Calculations on ferric chloride (FeCl$_3$) (R$\bar{3}$c, No. 167) with r2SCAN+U+rVV10 yield a largest atomic moment of 4.01 μB, a magnetisation of 0.00 T and a lead of parallel spins over the best other order of -130 meV per magnetic atom. In experiments on FeCl3 (R-3), the ordered moment is 4.3 μB (for Fe, at 4.2 K, by neutron diffraction).

Calculations on Ge$_3$Sb$_3$VZr$_2$ (P4/nmm, No. 129) with DFT-r2SCAN yield a largest atomic moment of 0.42 μB, a magnetisation of 0.00 T, a size of the spin polarisation at Fermi level of 0.0 % and a lead of parallel spins over the best other order of 0.0 meV per magnetic atom.